First-principles data

At the DFT (r2SCAN) level, a film with its surfaces parallel to the (0001) planes of V4Mo (approximately 9 Å thick, {111} in cubic notation, with niobium replacing the outermost vanadium) shows an electronic DOS in a window of about ±0.2 eV centered on the Fermi energy of 1.476 states/eV per atom.
At the DFT (r2SCAN) level, substitutional Sb on the Co site (Sb_Co) in L10 CoPt (space group P4/mmm, no. 123) (1 out of 16) (remark: doubtful: the cells may be in different spin or electronic states, so their differences needn't come from the stated change) shows an electronic DOS in a window of about ±0.4 eV centered on the Fermi energy of 0.736 states/eV per atom and a spin polarization near the Fermi level of -61.67 %.
At the hybrid DFT (HSE06) level, the (100) surface of Hf2Nb3C2N3 (space group C2/m) (13.8 Å film) shows a work function of 4.67 eV.
According to DFT (r2SCAN), ceria (CeO2) (space group Fm-3m, no. 225) has an a-axis lattice constant of 5.437 Å. In experiments on it, a = 5.41 Å (fluorite, X-ray diffraction).
According to vdW-DF3-opt2, Hf3Ti3Ge2Si (space group P-62m) has an electronic DOS in a window of about ±0.2 eV centered on the Fermi energy of 0.535 states/eV per atom.
According to rMS-RPBEl, a 2D sheet of rhombohedral Sn2HfSiO6 (space group R3, no. 146) (4-layer) (remark: doubtful) has an electron affinity of 2.12 eV.
According to DFT (PBEsol), tetragonal MgRh3In2 (space group P4/mmm, no. 123) has a formation energy of -0.48 eV/atom.
At the HSE12s level, Hf2PdCu2 (space group P4/mbm) shows an electronic DOS in a window of about ±0.4 eV centered on the Fermi energy of 0.667 states/eV per atom.
According to PET-OMAD-S (machine-learned potential), orthorhombic CuInS2 (space group Pnma, no. 62) has a formation energy of -0.45 eV/atom. As measured, CuInS2 (I-42d) has a formation enthalpy of -222 kJ/mol (give or take 0.034, from 902 to 1,110 K, by Knudsen-cell mass spectrometry).
At the MACE-MPA-0 (machine-learned potential) level, a neutral Ir-on-Co antisite (site 2 of 5) in IrCo14Ni (space group P4/mmm) (32-atom cell, from the pure elements) shows a formation enthalpy of 0.25 eV.
At the DFT-LDA level, a film with its surfaces parallel to the (11-20) planes of Ba2AuCu (thickness ≈ 9 Å) shows an electronic DOS in a window of about ±0.2 eV centered on the Fermi energy of 0.702 states/eV per atom.
At the DFT-LDA level, substitutional Pd on the Cu site (Pd_Cu) in hexagonal LaCu2Al3 (space group P6/mmm, no. 191) (1 out of 18) shows an electronic DOS in a window of about ±0.4 eV centered on the Fermi energy of 0.343 states/eV per atom.
According to r2SCAN-L, Al substituting for B (site 3 of 5) in B5N3As2 (space group Cm) (20% Al) has a calculated highest occupied to lowest unoccupied eigenvalue gap of 0.000 eV.
At the TM level, neutral interstitial Li (Li_i) in triclinic In6GaSb7 (space group P1, no. 1) (28-atom simulation cell) shows a calculated highest occupied to lowest unoccupied eigenvalue gap of 0.000 eV.
At the DFT (PBEsol) level, monoclinic Mg2Cd2S2TeSe (space group Pm, no. 6) shows a longitudinal wave velocity of the polycrystalline aggregate of 4.096 km/s, an aggregate shear-wave velocity VS of 1.880 km/s and a Debye temperature (elastic) of 210.8 K.
At the DFT (r2SCAN) level, substitutional Ge on the C site (Ge_C) in 211 MAX phase V2AlC (1 out of 8) shows an electronic DOS in a window of about ±0.4 eV centered on the Fermi energy of 0.598 states/eV per atom.
At the sX-LDA level, the (010) surface of HfGeO4 (space group P21212) (10.0 Å film) shows an ionisation energy of 7.93 eV.
At the DFT (r2SCAN) level, a neutral Al vacancy (V_Al) (site 2 of 2) in rhombohedral In2AlN3 (space group R3, no. 146) (24-atom simulation cell) shows a net magnetic moment of the simulation cell (spin only) of 3 Bohr magnetons and a largest on-site spin moment of 0.634 Bohr magnetons.
According to DFT (r2SCAN), theta-Al2O3 has a formation energy of -3.35 eV/atom. In experiments on Al2O3 (α, R-3c), the formation enthalpy is -400.4 kcal/mol (298.16 K).
At the SevenNet-0 (machine-learned potential) level, tetragonal Ti4RhAg (space group P4/mmm, no. 123) shows a bulk modulus B of 131 GPa.
According to PBEsol+DMFT, a (110)-oriented surface of tetragonal FePtCu2 (space group P4mm, no. 99) (slab thickness = 5.7 Å) has a calculated band gap of 0.00 eV.
According to r2SCAN+rVV10, substitutional Ga on the Pt site (Ga_Pt) (next to 8 Fe and 4 Pt) in orthorhombic Fe5Pt3 (space group Cmmm, no. 65) (1 out of 12) has a substitutional energy of -0.11 eV.
At the r2SCAN+SOC level, the (100) surface of TaTi2Si3 (space group P2/m) (5.6 Å film) shows an electronic DOS in a window of about ±0.2 eV centered on the Fermi energy of 0.758 states/eV per atom.
At the WC level, a film with its surfaces parallel to the (100) planes of MgHfZn (thickness of about 8 Å, with substitution of the outermost Mg by Ca) shows a work function of 2.23 eV.
According to rVV10, a neutral O vacancy in NbOBrI2 (space group C2) (30-atom cell) (remark: doubtful: the cell isn't fully relaxed) has a net magnetic moment of the simulation cell (spin only) of 2 Bohr magnetons and a largest on-site spin moment of 0.299 Bohr magnetons.
According to DFT (PBEsol), Hf substituting for V (13-fold site) in V2P (space group Pnma) (1 in 16) has a substitutional energy of -0.51 eV.
According to DFT (PBEsol), the (110) surface of Ta3MoN4 (space group P2/m) (7.5 Å film) has a work function of 4.46 eV.
According to DFT-LDA, a (110)-oriented surface of tetragonal Sc3CoZn2 (space group P4/mmm, no. 123) (slab thickness = 9.0 Å) has a total magnetic moment per atom of 0.00 μB per atom.
At the OFR2 level, Hf substituting for Y (site 1 of 2) in YSi3 (space group I4/mmm) (12.5% Hf) shows an electronic DOS in a window of about ±0.4 eV centered on the Fermi energy of 0.371 states/eV per atom.
At the r2SCAN+D3(BJ)+SOC level, a neutral Y vacancy (V_Y) in trigonal YAuSi (space group P31m, no. 157) (relative to the pure elements, supercell of 27 atoms) (remark: doubtful: it includes the strain energy of another functional's geometry) shows a formation enthalpy of 4.28 eV.
According to optB88-vdW, the (100) surface of PtZn3 (space group Pmmn) (8.7 Å film) has an electronic DOS in a window of about ±0.2 eV centered on the Fermi energy of 0.319 states/eV per atom.
At the r2SCAN+SOC level, a neutral Al vacancy (V_Al) (site 2 of 3) in orthorhombic WAl3 (space group Pmm2, no. 25) (W-rich case, periodic cell with 32 atoms) (remark: doubtful: it includes the strain energy of another functional's geometry) shows a formation enthalpy of 1.94 eV.